r²SCAN+D3(BJ) predicts that CuNCO [P2_1/m] has a density of 3.427 g/cm³, a mean distance to the nearest neighbour of 1.359 Å, a lattice constant a of 3.279 Å, a lattice constant b of 5.461 Å, a lattice constant c of 5.713 Å and a β of the conventional cell of 90.55 °. PBEsol predicts that Lu3FeSb [Pm-3m] has a density of 9.776 g/cm³, a lattice constant a of 4.923 Å and a mean distance from the Lu site to its first shell of neighbours of 2.462 Å. r2SCAN predicts that YC6 [R-3m] has a density of 3.732 g/cm³, a mean distance to the nearest neighbour of 1.613 Å, a lattice constant a of 4.329 Å, a lattice constant c of 13.24 Å and a mean distance from the Y site to its 12 nearest neighbours of 2.637 Å. HSE06 predicts that MgSn2S3 [Immm] has a density of 4.410 g/cm³, a mean distance to the nearest neighbour of 2.709 Å, a lattice constant a of 3.915 Å, a lattice constant b of 5.693 Å, a lattice constant c of 12.09 Å and a mean distance from the Sn site to its 6 nearest neighbours of 2.892 Å. r2SCAN predicts that HfTaCS [P-6m2] has a density of 11.83 g/cm³, a mean distance to the nearest neighbour of 2.333 Å, a lattice constant a of 3.346 Å, a lattice constant c of 11.68 Å and a mean distance from the Ta site to its 3 nearest neighbours of 2.221 Å. HSE06 predicts that GaIn3PAs3 [Pmm2] has a density of 5.293 g/cm³, a mean distance to the nearest neighbour of 2.525 Å, a lattice constant a of 4.193 Å, a lattice constant b of 8.437 Å, a lattice constant c of 5.940 Å and a mean distance from In to its 4 nearest neighbours of 2.616 Å. r2SCAN gives AgGaGeSeS3 [P1] a density of 4.282 g/cm³, a mean distance to the nearest neighbour of 2.303 Å, a lattice constant a of 5.745 Å, a lattice constant b of 5.845 Å, a lattice constant c of 6.331 Å and a mean distance from the Ag site to its 4 nearest neighbours of 2.574 Å. r²SCAN+D3(BJ) gives TaPt2Se4STe [Cm] a density of 8.723 g/cm³, a mean distance to the nearest neighbour of 2.499 Å, a lattice constant a of 13.57 Å, a lattice constant b of 3.612 Å, a lattice constant c of 8.419 Å and a β of the conventional cell of 105.1 °. PBEsol gives CsInF3 [Fm-3m] a density of 4.971 g/cm³, a mean distance to the nearest neighbour of 2.387 Å, a lattice constant a of 9.338 Å and a mean distance from the F site to its first shell of neighbours of 2.096 Å. r2SCAN predicts that ZrWN [P31m] has a density of 11.64 g/cm³, a mean distance to the nearest neighbour of 2.142 Å, a lattice constant a of 5.316 Å, a lattice constant c of 5.054 Å and a mean distance from the Zr site to its 3 nearest neighbours of 2.263 Å. In experiments on KAs4O6Br (P6/mmm), a = 5.257, c = 8.955 Å (X-ray diffraction). r2SCAN gives KAs4O6Br [P6/mmm] a density of 3.941 g/cm³, a mean distance to the nearest neighbour of 2.065 Å, a lattice constant a of 5.272 Å, a lattice constant c of 9.009 Å and a mean distance from the Br site to its 24 nearest neighbours of 3.729 Å. r2SCAN gives A15 V3Ir [Pm-3n] (+3% uniaxial strain along [001]) a density of 10.47 g/cm³, a mean distance to the nearest neighbour of 2.448 Å, a shortest distance from Ir to its first shell of neighbours of 2.645 Å, a longest distance from Ir to its first shell of neighbours of 2.716 Å and a mean transverse strain of -0.630 %. r2SCAN gives AgAl3 [C2/c] a density of 4.790 g/cm³, a mean distance to the nearest neighbour of 2.810 Å, a lattice constant a of 5.663 Å, a lattice constant b of 11.52 Å, a lattice constant c of 4.879 Å and a β of the conventional cell of 124.7 °. r2SCAN predicts that ScNbCo4 [F-43m] (+2% biaxial strain in the (110) plane) has a density of 7.993 g/cm³, a mean distance to the nearest neighbour of 2.492 Å, a shortest distance from Nb to its first shell of neighbours of 2.761 Å, a longest distance from Nb to its first shell of neighbours of 2.951 Å and a strain normal to the (110) plane of -1.557 %. r2SCAN gives TiTa2Pt [Ama2] a density of 15.03 g/cm³, a mean distance to the nearest neighbour of 2.624 Å, a lattice constant a of 5.148 Å, a lattice constant b of 7.214 Å, a lattice constant c of 7.199 Å and a mean distance from the Ta site to its 14 nearest neighbours of 2.972 Å. r2SCAN gives Zr4AuCu [I422] a density of 8.592 g/cm³, a mean distance to the nearest neighbour of 2.792 Å, a lattice constant a of 6.810 Å, a lattice constant c of 5.213 Å and a mean distance from the Au site to its 10 nearest neighbours of 2.829 Å. r2SCAN gives Ca4N2HI [R-3m] a density of 3.397 g/cm³, a mean distance to the nearest neighbour of 2.585 Å, a lattice constant a of 3.698 Å, a lattice constant c of 39.16 Å and a mean distance from the I site to its 6 nearest neighbours of 3.263 Å. PBEsol gives ordered In0.25Ga0.25Al0.5Sb0.75As0.25 [Cm] a density of 6.143 g/cm³, a mean distance to the nearest neighbour of 2.732 Å, a lattice constant a of 13.94 Å, a lattice constant b of 3.870 Å, a lattice constant c of 6.951 Å and a β of the conventional cell of 101.9 °. r2SCAN gives CaMgAgAuZn [C222_1] a density of 6.826 g/cm³, a mean distance to the nearest neighbour of 2.794 Å, a lattice constant a of 5.845 Å, a lattice constant b of 12.43 Å, a lattice constant c of 5.823 Å and a mean distance from Au to its 5 nearest neighbours of 2.698 Å. r2SCAN gives CaCu2SiAs [I4mm] a density of 5.370 g/cm³, a mean distance to the nearest neighbour of 2.510 Å, a lattice constant a of 4.055 Å, a lattice constant c of 10.16 Å and a mean distance from the Cu site to its 4 nearest neighbours of 2.432 Å. Experiment gives AlPO4 (C2221) a density of 2.28 g/cm³ (orthorhombic (pseudotetragonal), calculated from X-ray cell) and a = 7.084, b = 7.082, c = 6.999 Å (powder, on the paper's own axes). HSE06 predicts that low-cristobalite AlPO4 has a density of 2.140 g/cm³, a mean distance to the nearest neighbour of 1.554 Å, a lattice constant a of 7.249 Å, a lattice constant b of 7.263 Å, a lattice constant c of 7.190 Å and a shortest distance from Al to another atom of 1.733 Å. r2SCAN predicts that L21 TiCo2Al (+2% uniaxial strain along [110]) has a density of 6.490 g/cm³, a mean distance to the nearest neighbour of 2.502 Å, a shortest distance from Co to its first shell of neighbours of 2.502 Å, a longest distance from Co to its first shell of neighbours of 2.540 Å and a mean transverse strain of -0.426 %. r2SCAN gives LaMn2Ga2 [I4/mmm] (remark: not the ground state) a density of 6.261 g/cm³, a mean distance to the nearest neighbour of 2.743 Å, a lattice constant a of 4.315 Å, a lattice constant c of 11.06 Å and a mean distance from the Mn site to its 4 nearest neighbours of 2.598 Å. In the lab, NaBeAs (Ni2In type, P63/mmc) shows a density of 3.16 g/cm³ (directly measured density). r2SCAN gives NaBeAs [P4/nmm] a density of 3.439 g/cm³, a mean distance to the nearest neighbour of 2.553 Å, a lattice constant a of 3.891 Å, a lattice constant c of 6.822 Å and a mean distance from the Be site to its 4 nearest neighbours of 2.356 Å. r2SCAN gives Sn3SeTe2 [Immm] a density of 6.242 g/cm³, a mean distance to the nearest neighbour of 3.084 Å, a lattice constant a of 4.422 Å, a lattice constant b of 6.272 Å, a lattice constant c of 13.24 Å and a mean distance from the Sn site to its 6 nearest neighbours of 3.130 Å. r2SCAN gives LiNi [R-3m] a density of 4.351 g/cm³, a mean distance to the nearest neighbour of 2.471 Å, a lattice constant a of 4.643 Å, a lattice constant c of 12.08 Å and a mean distance from the Li site to its first shell of neighbours of 2.750 Å. r2SCAN gives Sn3Pb2SeTe4 [C2/m] a density of 7.003 g/cm³, a mean distance to the nearest neighbour of 3.128 Å, a lattice constant a of 14.93 Å, a lattice constant b of 4.504 Å, a lattice constant c of 11.02 Å and a β of the conventional cell of 119.5 °. r2SCAN gives HfFeS2 [P-31m] (remark: not the ground state) a density of 7.594 g/cm³, a mean distance to the nearest neighbour of 2.529 Å, a lattice constant a of 6.002 Å, a lattice constant c of 6.276 Å, a mean distance from Hf to its 6 nearest neighbours of 2.549 Å and a mean distance from Fe to its 6 nearest neighbours of 2.536 Å. r2SCAN predicts that Zr2PdCu3Al2 [P3m1] has a density of 7.019 g/cm³, a mean distance to the nearest neighbour of 2.578 Å, a lattice constant a of 4.237 Å, a lattice constant c of 8.115 Å and a mean distance from the Cu site to its 11 nearest neighbours of 2.706 Å. r2SCAN predicts that Ta2NbMo5 [C2/m] has a density of 11.82 g/cm³, a mean distance to the nearest neighbour of 2.762 Å, a lattice constant a of 6.409 Å, a lattice constant b of 8.997 Å, a lattice constant c of 5.559 Å and a β of the conventional cell of 125.0 °. r2SCAN gives CoWN2 [P6_3mc] (remark: not the ground state) a density of 10.83 g/cm³, a mean distance to the nearest neighbour of 1.983 Å, a lattice constant a of 2.893 Å, a lattice constant c of 11.46 Å and a mean distance from the W site to its 6 nearest neighbours of 2.094 Å. r2SCAN predicts that CsScSe2 [R-3m] has a density of 4.743 g/cm³, a mean distance to the nearest neighbour of 2.957 Å, a lattice constant a of 4.049 Å, a lattice constant c of 24.84 Å and a mean distance from the Se site to its 3 nearest neighbours of 2.758 Å.